DFT results

Task: estimate the DFT (LDA) result for a sheet of AlNbTe4 (P2/m) (2 layers) (remark: doubtful).
Answer: density of electronic states g(E) within roughly 0.2 eV on either side of the Fermi level 0.356 states/eV per atom

Task: estimate the MACE-MPA-0 (machine-learned potential) result for Ge7Si5 (P3m1).
Answer: c44 40.86 GPa, Hill-averaged Poisson ratio 0.250 and H_V (empirical estimate) 7.143 GPa

Task: estimate the PBE+D3(BJ) result for Br substituting for S in PtSSe (C2/m) (1 in 12).
Answer: ΔE_sub 0.8 eV

As measured, PbSe (Fm-3m) has an electron affinity of 4.2 eV.
Task: estimate the SCAN result for rock-salt PbSe(001) surface (12.4 Å film).
Answer: electron affinity χ 3.4 eV

Task: estimate the DFT-PBEsol result for intermetallic Ru3Rh(010) surface (Pmmn, no. 59) (6.5 Å film).
Answer: density of electronic states g(E) within roughly 0.2 eV on either side of the Fermi level 1.377 states/eV per atom

Q: What does DFT-r2SCAN give for O substituting for B in LaRh3B (Pm-3m) (14.3% O) (remark: doubtful)?
A: The density of electronic states g(E) within roughly 0.4 eV on either side of the Fermi level is 0.563 states/eV per atom.

Q: What does DFT-r2SCAN give for TiNb2Mo2N5 (titanium niobium molybdenum nitride) (P3m1, no. 156)?
A: The density of electronic states g(E) within roughly 0.4 eV on either side of the Fermi level is 0.368 states/eV per atom.

Q: What does DFT-PBE give for ordered Hf0.5Zr0.5S2(010) surface (P2_1/m, no. 11) (5.6 Å film)?
A: The electron affinity χ is 4.2 eV.

Experiment gives BN (hexagonal (layered), P63/mmc) a smallest direct gap of 6.42 eV (film, 300 K, photocurrent excitation spectroscopy).
Q: What does non-SCC DFTB+LJ (tight binding) give for a 2D sheet of BN (P-6m2, no. 187) (1 layer)?
A: The computed minimum direct band gap is 3.936 eV.

Q: What does MEAM (force field) give for intermetallic MnFeNi2 (Pmmm, no. 47)?
A: The V/N is 12 Å3/atom.

Task: estimate the DFT (LDA) result for the (010) surface plane of CaHfSi2 (calcium hafnium silicide) (Amm2, no. 38) (8.0 Å film).
Answer: average distance from each atom to its closest neighbor 2.592 Å, vertical distance between the film's topmost and bottommost nuclei 6.739 Å and shortest interatomic distance d_min 2.367 Å

Measurements on TiSi2 (Fddd) find a work function of 4.53 eV (photoemission in ultrahigh vacuum).
Q: What does WC give for C54-TiSi2(001) surface (8.6 Å film)?
A: The vacuum work function is 3.7 eV.

Q: What does DFT-PBE give for O3-NaTiO2 (R-3m, no. 166)?
A: The density of electronic states g(E) within roughly 0.4 eV on either side of the Fermi level is 0.501 states/eV per atom.

Task: estimate the r²SCAN+SOC result for L12 Ag3In(111) surface (9.8 Å film).
Answer: density of electronic states g(E) within roughly 0.2 eV on either side of the Fermi level 0.414 states/eV per atom

In experiments on W0.5Mo0.5SSe (alloy, P63/mmc), the optical gap is 1.74 eV (nanostructure, UV-Vis absorbance).
Q: What does DFT (LDA) give for a 2D sheet of ordered W0.5Mo0.5SSe (Cm, no. 8) (2 layers)?
A: The computed electronic band gap is 1.2 eV.

Measurements on SiO2 (amorphous) find a mean surface energy of 0.27 J/m² (surface enthalpy).
Q: What does PBE+D3(BJ) give for α-cristobalite SiO2(001) surface (P4_32_12, no. 96) (8.8 Å film) (remark: doubtful: it includes the strain energy of another functional's geometry)?
A: The specific surface energy is 2.1 J m⁻².

Q: What does PET-OMAD-S (machine-learned potential) give for the Ge_As defect (site 2 of 2) in ordered TaAs0.75P0.25 (C2, no. 5) (1 in 12)?
A: The ΔE_sub is 0.7 eV.

Task: estimate the SCAN result for Co3NiSi8 (Pm-3m).
Answer: density of electronic states g(E) within roughly 0.4 eV on either side of the Fermi level 0.234 states/eV per atom

Task: estimate the GFN1-xTB (tight binding) result for ordered AlP0.5As0.5 (Pmn2_1, no. 31).
Answer: elastic Debye temperature θ_D 392.7 K

Task: estimate the DFT-r2SCAN result for a 2D sheet of HfNbSe4 (hafnium niobium selenide).
Answer: vacuum work function 5.1 eV

Task: estimate the DFT-PBE result for a neutral Si vacancy (next to 2 Si and 6 Zr) in ZrSi2 (Cmcm) (30-atom cell).
Answer: density of electronic states g(E) within roughly 0.4 eV on either side of the Fermi level 0.263 states/eV per atom

Task: estimate the DFT-PBE result for the neutral Vac_Si defect (site 2 of 8) in ordered Ge0.2Si0.8 (R3m, no. 160) (40-atom cell, Ge-rich) (remark: doubtful: it includes the strain energy of another functional's geometry).
Answer: defect formation energy 2.8 eV

Q: What does DFT-PBE give for the O_N defect in Ti2CN (Imm2, no. 44) (25% O)?
A: The density of electronic states g(E) within roughly 0.4 eV on either side of the Fermi level is 0.634 states/eV per atom.

Q: What does PBE+D3(BJ) give for a 2D sheet of Sn3S2Se4 (Cm, no. 8) (2 layers) (remark: doubtful)?
A: The VBM depth below vacuum is 5.8 eV.

Task: estimate the rev-vdW-DF2 result for the Sn_Cr defect (site 1 of 2) in ordered Ge0.5Si0.5CrTe3 (R3, no. 146) (1 in 6).
Answer: ΔE_sub 0.1 eV

Q: What does DFT (LDA) give for Na3HF2(001) surface (C2/m, no. 12) (6.3 Å film)?
A: The computed minimum direct band gap is 4.249 eV.

Experimentally, AlN (P63mc) has an ionisation energy of 9.5 eV (air-exposed epitaxial film, unchanged after sputter and anneal, synchrotron ARUPS).
Task: estimate the DFT (LDA) result for the (11-20) surface plane of AlN (aluminum nitride) (9.3 Å film).
Answer: VBM depth below vacuum 6.1 eV

Task: estimate the DFT-r2SCAN result for the neutral Si_C defect (site 3 of 3) in Ge2SiC3 (Cm, no. 8) (36-atom cell).
Answer: maximum host-atom displacement 0.283 Å

In experiments on KAg3Se2 (C2/m), the optical gap is 1.0 eV (roughly, an indirect gap, at an unstated temperature, by UV–vis spectroscopy).
Task: estimate the HSE03 result for KAg3Se2 (potassium silver selenide) (C2/m, no. 12).
Answer: computed electronic band gap 0.6 eV

Q: What does PBE+SOC give for alpha-MgPd3 (I4/mmm) (remark: doubtful)?
A: The density of electronic states g(E) within roughly 0.4 eV on either side of the Fermi level is 0.703 states/eV per atom.

Q: What does LAK give for B2NP(11-20) surface (R3m, no. 160) (8.7 Å film) (remark: doubtful: it includes the strain energy of another functional's geometry)?
A: The specific surface energy is 0.4 J m⁻².

Q: What does PBE+D3(BJ) give for a sheet of MoReS4 (Pmma) (2 layers)?
A: The average distance from each atom to its closest neighbor is 2.388 Å, the separation of the outermost nuclei along the surface normal is 9.340 Å and the average layer-to-layer distance is 6.045 Å.